Simulation summary

Formula	Symmetry	System	experiment	Method	Result
chromium(III) nitride	I4/mmm, No. 139	-3% uniaxial strain along [100]	-	DFT-r2SCAN	net spin moment 0.00 μB per atom
fcc copper	-	-	volume 11.60 Å³/atom (diffraction)	DFT-PBEsol	mean atomic volume 11.5 A^3/atom